formula; space group; case; theory; remark; result; expt.
rhombohedral Sn₃GeTe₄; R3m, no. 160; -; r²SCAN; -; calculated VBM–CBM gap 0.18 eV; -
tetragonal PdAuSb₄; P4/mmm, no. 123; -; r²SCAN; -; incompressibility 86 GPa; -
monoclinic In₃Al₂GaN₅As; Cm, no. 8; -; PET-OMat-S (machine-learned potential); -; average volume per atom 15.1 A^3/atom; -
trigonal Ga₅B₃N₇P; P3m1, no. 156; -; MACE-MPA-0 (machine-learned potential); doubtful: it includes the strain energy of another functional's geometry; heat of formation -0.29 eV per atom; -
trigonal NaZr₂Cl₆; P3̄1m, no. 162; with the lattice vectors of NaTi₂Cl₆; HSE; -; calculated VBM–CBM gap 0.00 eV; -
triclinic C₁₆H₁₀HgN₄O₂; P1̄, no. 2; under an applied pressure of 4.5 GPa; r2SCAN+D3(BJ); -; average volume per atom 8.7 A^3/atom; C16H10HgN4O2 (P-1) at ambient pressure: volume = 10.44 Å³/atom (85 K, diffraction)
hexagonal GdRhGa; P6̄2m, no. 189; -; GGA-PBEsol; -; heat of formation -0.85 eV per atom; -
triclinic C₇H₆N₄O; P1̄, no. 2; -; rev-vdW-DF2; -; calculated Eg^dir 2.235 eV; -
triclinic NiTa₂Cl₁₂; P1̄, no. 2; -; DFT-LDA; -; highest spin moment of any atom 1.348 μ_B; -
orthorhombic Zr₃Sn; Cmcm, no. 63; -; PET-MAD-S 1.6 (machine-learned potential); -; average volume per atom 22.2 A^3/atom; Zr3Sn (Pm-3n): volume = 22.31 Å³/atom (diffraction)
zincblende BeSe; -; -3% (111) biaxial strain, out-of-plane dimension fixed; WC; -; "hole effective mass (harmonic mean over directions) 0.344 mₑ; total energy per atom referenced to zero strain 20.87 meV atom⁻¹; mean in-plane stress (negative in compression) -6.999 GPa"; -
rhombohedral Mg₂ZrGeO₆; R3, no. 146; -; GGA-PBEsol; -; "c13 114.2 GPa; c33 296.7 GPa; c44 102.1 GPa; Voigt-Reuss-Hill Poisson ratio ν_VRH 0.274; polycrystalline longitudinal elastic wave velocity vl 8.053 km/s; polycrystalline shear wave velocity 4.495 km/s"; -
orthorhombic Sr₂In₂S₅; Ima2, no. 46; -; GGA-PBEsol; -; me* 0.32 mₑ; -
hexagonal YCdAl; P6₃/mmc, no. 194; -; r²SCAN; -; density of states N(E) averaged over approximately EF ± 0.2 eV 0.606 states/eV per atom; -
orthorhombic IF₅; Cmc2₁, no. 36; (001) biaxial strain, ε = +1%; DFT-LDA; -; average volume per atom 14.1 A^3/atom; unstrained IF5 (C2/c): volume = 15.91 Å³/atom (diffraction)
rhombohedral In₄AlN₄Sb; R3m, no. 160; -; r²SCAN; -; average volume per atom 17.6 A^3/atom; -
orthorhombic MgMn₃SeTe₃; Amm2, no. 38; -; MACE-MPA-0 (machine-learned potential); not the ground state; incompressibility 38 GPa; -
orthorhombic Fr₂P₃; Fmmm, no. 69; -; HSE; -; calculated Eg^dir 1.374 eV; -
orthorhombic TaCoSe₅; Cmcm, no. 63; with the lattice vectors of TaCoTe₅; HSE; -; net magnetic moment μ 0.26 μB per atom; -
rhombohedral InGa₃S₄; R3m, no. 160; -; PET-OMAD-S+D3(BJ) (machine-learned potential); -; "G_VRH 22.27 GPa; E_VRH 56.65 GPa; c11 101.1 GPa; c12 34.91 GPa; c13 16.07 GPa; c33 57.49 GPa"; -
monoclinic CsKAu₂Cl₈; C2, no. 5; under +1.5% shear between [010] and [001]; r²SCAN; doubtful; hole effective mass (harmonic mean over directions) 4.446 mₑ; -
tetragonal Sc₆AlGaO; P4₂/mmc, no. 131; -; optB88-vdW; -; density of states N(E) averaged over approximately EF ± 0.4 eV 1.010 states/eV per atom; -
monoclinic BeAs₂; C2/c, no. 15; (001) biaxial strain, ε = +0.8%; LAK; -; hole effective mass (harmonic mean over directions) 0.220 mₑ; -
monoclinic ScVTa₂O₈; P2, no. 3; (001) biaxial strain, ε = -1.5%; GGA-PBEsol; -; average volume per atom 11.0 A^3/atom; -
tetragonal TaTiAlMo₅; I4mm, no. 107; -; RPA@r2SCAN; -; heat of formation -0.06 eV per atom; -
tetragonal MgBeSi₂As₄; I4̄, no. 82; (001) biaxial strain, ε = -3%; HSE; -; "lattice parameter along the a axis 5.398 angstrom; c-axis lattice parameter 11.17 angstrom; mass per unit volume 3.971 g/cm3; mean nearest-neighbour (NN) spacing 2.314 angstrom; minimum first-shell distance around Mg 2.510 angstrom; largest Mg–ligand distance in the first coordination shell 2.510 angstrom"; -
rhombohedral KAgCl₃; R3̄c, no. 167; (0001) biaxial strain, ε = +0.8%; r²SCAN; -; "lattice parameter along the a axis 7.217 angstrom; c-axis lattice parameter 17.10 angstrom; mass per unit volume 3.272 g/cm3; mean nearest-neighbour (NN) spacing 2.693 angstrom; minimum first-shell distance around Ag 2.545 angstrom; largest Ag–ligand distance in the first coordination shell 2.545 angstrom"; -
triclinic C₁₆H₁₄IN₃S₂; P1, no. 1; under an applied pressure of 6 GPa; r2SCAN+D3(BJ)-ATM; doubtful; hole effective mass (harmonic mean over directions) 5.569 mₑ; -
monoclinic Fe₃Ni; P2/m, no. 10; uniaxially strained by +2% along [100], zero transverse strain; MS1; -; "density of states N(E) averaged over approximately EF ± 0.2 eV 0.649 states/eV per atom; average vF 3.943 10⁵ m/s; degree of spin polarisation around EF -52.21 %; highest spin moment of any atom 2.660 μ_B"; -
orthorhombic Co₂AuAl₄; Imm2, no. 44; -; vdW-DF-cx; doubtful: it includes the strain energy of another functional's geometry; heat of formation -0.26 eV per atom; -
Ti3Al; P63/mmc; +0.5% biaxial strain in the (11-20) plane; GGA-PBEsol; -; average volume per atom 16.2 A^3/atom; unstrained Ti3Al (P63/mmc): volume = 16.72 Å³/atom (300 K, diffraction)
Na2GaBO4; I-4; -; GGA-PBEsol; -; "mass per unit volume 3.707 g/cm3; mean nearest-neighbour (NN) spacing 1.749 angstrom; lattice parameter along the a axis 4.939 angstrom; c-axis lattice parameter 6.996 angstrom; ⟨dNN⟩ (Ga site, 4-fold coordination) 1.849 angstrom"; -